MoN (space group P63mc), at 8 GPa / GGA-PBEsol / volume: 11.2 Å^3/atom
trivanadium tetrasulfide (V3S4) (space group P63/m, No. 176) / r²SCAN / volume: 16.5 Å^3/atom [experiment: volume 16.89 Å³/atom (100 K, diffraction)]
WSTe (space group R3m, No. 160), +1% (0001) biaxial strain / optB88-vdW / volume: 22.6 Å^3/atom
LiIrAu (space group Imma), -2.4% uniaxial strain along [100] / GGA-PBEsol / volume: 17.0 Å^3/atom
4H hexagonal metallic silver, starting from the P63/mmc structure / DFT-LDA / volume: 16.3 Å^3/atom [experiment: volume 18.04 Å³/atom (diffraction)]
Al2GaAsSb2 (space group Imm2, No. 44), under 6 GPa / MACE-MPA-0 (machine-learned potential) / volume: 25.3 Å^3/atom
ZrS2 (space group Fm-3m) / GGA-PBEsol / volume: 19.9 Å^3/atom
ordered GeS0.5Se0.5 (space group Amm2, No. 38) / DFT-LDA / volume: 19.9 Å^3/atom
Ga3P2As (space group Imm2, No. 44), uniaxial strain ∥ [001]: +1.2% / PET-OMAD-S+D3(BJ) (machine-learned potential) / volume: 20.4 Å^3/atom
InAgPdMn (space group F-43m, No. 216) / r²SCAN / volume: 17.0 Å^3/atom
CdBe3O4 (space group I-42m, No. 121) / r²SCAN / volume: 8.7 Å^3/atom
A-type yttrium(III) oxide, -0.5% (0001) biaxial strain / GGA-PBE / volume: 13.7 Å^3/atom [experiment: unstrained Y2O3 (Ia-3): volume 14.81 Å³/atom (diffraction)]
WMoYCsO8 (space group P3m1, No. 156) / CHGNet 0.3.0 (machine-learned potential) / volume: 22.8 Å^3/atom
ordered ZnSe0.8Te0.2 (space group I-4m2, No. 119) / Stillinger-Weber (force field) / volume: 24.0 Å^3/atom
Y5AsSe3Te3 (space group P3m1, No. 156) / PBE+D3(BJ) / volume: 28.1 Å^3/atom
ordered Ba0.5Sr0.5TiO3 (space group Amm2, No. 38) / GGA-PBE / volume: 13.0 Å^3/atom
Cd5Hg2SeTe6 (space group Imm2) / r²SCAN / volume: 34.3 Å^3/atom
V2RbO5 (space group Pmmn, No. 59) / GGA-PBEsol / volume: 15.4 Å^3/atom
InN (space group P63/mmc) / DFT-LDA / volume: 12.9 Å^3/atom [experiment: InN (P63mc): volume 15.39 Å³/atom (diffraction)]
Ni3CoSi8 (space group R-3m, No. 166), uniaxial strain ∥ [100]: +1% / CHGNet 0.3.0 (machine-learned potential) / volume: 13.1 Å^3/atom
Zn4SeO7 (space group F-43m, No. 216) / PET-MAD-S 1.6 (machine-learned potential) / volume: 12.3 Å^3/atom
Ni2CoMo (space group Pmmm, No. 47) / GGA-PBEsol (remark: not the ground state) / volume: 11.5 Å^3/atom
manganous oxide (MnO) (space group I-4m2, No. 119) / DFT-LDA / volume: 11.3 Å^3/atom [experiment: MnO (Fm-3m): volume 10.99 Å³/atom (diffraction)]
ordered Sn0.5Si0.5O2 (space group Cmmm, No. 65), -1.5% (001) biaxial strain / revTPSS / volume: 9.8 Å^3/atom
GaNb3 (space group Pm-3m, No. 221) / PET-MAD-S 1.6 (machine-learned potential) / volume: 17.1 Å^3/atom [experiment: GaNb3 (Pm-3n): volume 17.21 Å³/atom (diffraction)]
SnPbPSb (space group R3m, No. 160) / PBE+D3(BJ) / volume: 35.9 Å^3/atom
PtMgO2 (space group R-3m, No. 166) / GGA-PBE / volume: 11.7 Å^3/atom
Mn3NaO2F6 (space group P21/c, No. 14) / PBE+U / volume: 12.4 Å^3/atom
GaCuBTe4 (space group I-4, No. 82), uniaxial strain ∥ [001]: -3% / GGA-PBE / volume: 26.1 Å^3/atom
ordered Mg0.5Zn0.5O (space group P-4m2, No. 115), -3% (001) biaxial strain / DFT-LDA / volume: 11.3 Å^3/atom
OsIrLi2O6 (space group R-3, No. 148), -3% (0001) biaxial strain / SevenNet-0 (machine-learned potential) / volume: 9.9 Å^3/atom
SnTiPb2O6 (space group R3m, No. 160) / MACE-MPA-0 (machine-learned potential) / volume: 13.5 Å^3/atom